Simulation summary

With HSE06 hybrid DFT, we obtain for monoclinic AgCuO2 [C2/m] a calculated energy gap of 1.1 eV.
With DD-r²SCANH with spin-orbit coupling, we obtain for monoclinic Pb3(CO3)2F2 [C2] a calculated energy gap of 5.7 eV.
Experiment gives CaIn2S4 (Fd-3m) an optical gap of 2.03 eV (powder, direct, hydrothermal microspheres, UV-Vis DRS Tauc plot). Calculations on CaIn2S4 [Imma] with HSE06 hybrid DFT yield a calculated energy gap of 1.4 eV.
With HSE06 hybrid DFT, we obtain for orthorhombic Ba2CdAs2 [Cmc21] a calculated energy gap of 1.0 eV.
In experiments on HfSe2 (P-3m1), the band gap is 1.13 eV (n-type). Calculations on HfSe2 [P6322] (no spin) with DFT (PBE) yield a calculated energy gap of 0.5 eV.
With r²SCAN+U, we obtain for monoclinic lithium iron dioxide [C2/m] a calculated energy gap of 2.3 eV.
Calculations on hexagonal KBaBi [P63/mmc] with HSE06 hybrid DFT yield a calculated energy gap of 0.4 eV.
With r2SCAN meta-GGA, we obtain for orthorhombic Lu2AsO2 [Ibam] a calculated energy gap of 0.7 eV.
Calculations on monoclinic CuPdF4 [P21] with r²SCANh yield a calculated energy gap of 2.2 eV.
Calculations on LiZrSe2Cl [P-3m1] with HSE06 hybrid DFT yield a calculated energy gap of 1.3 eV.
With HSE06 hybrid DFT, we obtain for cubic Cs2KPbF6 [Fm-3m] a calculated energy gap of 1.4 eV.
With DD-r²SCANH with spin-orbit coupling, we obtain for tetragonal Ta2NbBr7 [I4/mmm] a calculated energy gap of 1.4 eV.
With HSE06 hybrid DFT, we obtain for trigonal Bi2HgTe3 [P-3m1] a calculated energy gap of 0.0 eV.
Calculations on tetragonal VSiAs [P4/nmm] with r2SCAN meta-GGA yield a calculated energy gap of 0.0 eV.
Calculations on orthorhombic CsAg2PS4 [I222] with HSE06 hybrid DFT yield a calculated energy gap of 2.5 eV.
Calculations on monoclinic CsTl3F4 [Pm] with G0W0 with spin-orbit coupling yield a calculated energy gap of 5.1 eV.
Calculations on tetragonal Y2MgH8 [I4/mmm] with HSE06 hybrid DFT yield a calculated energy gap of 1.1 eV.
Calculations on hexagonal RbKTe2 [P-6m2] with HSE06 hybrid DFT yield a calculated energy gap of 1.1 eV.
With r²SCAN0, we obtain for cubic Rb2TlScF6 [F-43m] a calculated energy gap of 8.1 eV.
With r²SCAN+rVV10, we obtain for rhombohedral CsCrSe2 [R-3m] a calculated energy gap of 1.5 eV.
Measurements on Cs2TiI2Br4 (alloy, Fm-3m) find an optical gap of 1.13 eV (indirect optical onset). Calculations on Cs2TiI2Br4 [I4/mmm] with HSE06 hybrid DFT yield a calculated energy gap of 2.1 eV.
With r²SCANh, we obtain for Lu2AgTaO6 [R3] a calculated energy gap of 4.2 eV.
With HSE06 hybrid DFT, we obtain for monoclinic NaVS2 [Cm] a calculated energy gap of 1.7 eV.
Calculations on orthorhombic GdRhBi [Pnma] with DFT (PBE) yield a calculated energy gap of 0.0 eV.